First-principles data

Calculations on Zr6PtSb2 (space group P-62m) with r²SCAN yield an unscreened plasma energy ħω_pl of 3.2 eV, an rms Fermi velocity √⟨v_F²⟩ of 0.36 ×10⁶ m/s, a D(EF) including both spins of 0.67 per eV per atom, a total e–ph coupling constant of 0.41, a transport EPC parameter of 0.44 and a median phonon energy weighted by α_tr²F(ω)/ω of 16 meV.
Calculations on L12 ScAl3 with r²SCAN yield an unscreened plasma energy ħω_pl of 5.9 eV, an rms Fermi velocity √⟨v_F²⟩ of 0.89 ×10⁶ m/s, a D(EF) including both spins of 0.29 per eV per atom, a total e–ph coupling constant of 0.20, a transport EPC parameter of 0.21 and a median phonon energy weighted by α_tr²F(ω)/ω of 32 meV.
Calculations on Si1 Ta2 V3 (space group P63/mmc) with r²SCAN yield an unscreened plasma energy ħω_pl of 3.4 eV, an rms Fermi velocity √⟨v_F²⟩ of 0.28 ×10⁶ m/s, a logarithmic average phonon frequency ω_log of 19 meV, a coupling-weighted RMS phonon energy of 23 meV, a λ⟨(ħω)²⟩ of 460 meV² and a λ-weighted median phonon energy of 22 meV.
With PBEsol, we obtain for GdSn2 (space group Cmcm) a plasma energy ħω_p per spin of 2.8 eV, a DOS at EF per spin channel of 0.24 per eV per atom, a λe-ph (spin-up and spin-down carriers, each) of 0.37 and a spin-resolved λtr (either spin channel) of 0.38.
With PBEsol with spin–orbit coupling, we obtain for L12 ZrPt3 an unscreened plasma energy ħω_pl of 2.2 eV, an rms Fermi velocity √⟨v_F²⟩ of 0.50 ×10⁶ m/s, a D(EF) including both spins of 0.12 per eV per atom, a total e–ph coupling constant of 0.06, a transport EPC parameter of 0.05 and a median phonon energy weighted by α_tr²F(ω)/ω of 15 meV.
With r²SCAN, we obtain for Au2 Ba1 Mg2 (space group I4/mmm) a plasma frequency along the a axis of 4.9 eV and a ħω_p,c of 4.2 eV.
Calculations on hexagonal OsB2 with r²SCAN yield an unscreened plasma energy ħω_pl of 3.8 eV, an rms Fermi velocity √⟨v_F²⟩ of 0.40 ×10⁶ m/s, a D(EF) including both spins of 0.31 per eV per atom, a total e–ph coupling constant of 0.65, a transport EPC parameter of 0.65 and a median phonon energy weighted by α_tr²F(ω)/ω of 17 meV. Measurements on OsB2 (orthorhombic, Pmmn) find an electron–phonon coupling constant of 0.41 (ceramic, by McMillan's formula, heat capacity and Tc).
Calculations on Al3 Ir1 (space group P63/mmc) with r²SCAN yield an unscreened plasma energy ħω_pl of 3.4 eV, an rms Fermi velocity √⟨v_F²⟩ of 0.54 ×10⁶ m/s, a logarithmic average phonon frequency ω_log of 13 meV, a coupling-weighted RMS phonon energy of 20 meV, a λ⟨(ħω)²⟩ of 250 meV² and a λ-weighted median phonon energy of 14 meV.
With r²SCAN, we obtain for sudburyite (PdSb) (space group P63/mmc) a plasma frequency along the a axis of 6.9 eV and a ħω_p,c of 6.8 eV.
Calculations on La1 Pd4 Sn2 Y1 (space group P-6m2) with r²SCAN yield a plasma frequency along the a axis of 5.4 eV and a ħω_p,c of 3.4 eV.
Calculations on ε-NiIn with r²SCAN yield an unscreened plasma energy ħω_pl of 5.2 eV, an rms Fermi velocity √⟨v_F²⟩ of 0.65 ×10⁶ m/s, a logarithmic average phonon frequency ω_log of 15 meV, a coupling-weighted RMS phonon energy of 18 meV, a λ⟨(ħω)²⟩ of 57 meV² and a λ-weighted median phonon energy of 16 meV.
Calculations on As2 Co1 Zr6 (space group P-62m) with r²SCAN yield an unscreened plasma energy ħω_pl of 3.3 eV, an rms Fermi velocity √⟨v_F²⟩ of 0.33 ×10⁶ m/s, a logarithmic average phonon frequency ω_log of 16 meV, a coupling-weighted RMS phonon energy of 18 meV, a λ⟨(ħω)²⟩ of 170 meV² and a λ-weighted median phonon energy of 16 meV.
Calculations on NaBa2O (space group Cmme) with r²SCAN yield an unscreened plasma energy ħω_pl of 2.4 eV, an rms Fermi velocity √⟨v_F²⟩ of 0.46 ×10⁶ m/s, a D(EF) including both spins of 0.48 per eV per atom, a total e–ph coupling constant of 0.14, a transport EPC parameter of 0.13 and a median phonon energy weighted by α_tr²F(ω)/ω of 9.9 meV.
Calculations on In3 Ir2 Y3 (space group P-62m) with r²SCAN yield a plasma frequency along the a axis of 3.4 eV and a ħω_p,c of 4.7 eV.
With r²SCAN, we obtain for Rh6SnSb (space group Fm-3m) an unscreened plasma energy ħω_pl of 3.8 eV, an rms Fermi velocity √⟨v_F²⟩ of 0.32 ×10⁶ m/s, a logarithmic average phonon frequency ω_log of 16 meV, a coupling-weighted RMS phonon energy of 17 meV, a λ⟨(ħω)²⟩ of 140 meV² and a λ-weighted median phonon energy of 16 meV.
Calculations on Al1 C2 Mo2 Sc1 (space group P63/mmc) with r²SCAN yield a plasma frequency along the a axis of 2.9 eV and a ħω_p,c of 2.5 eV.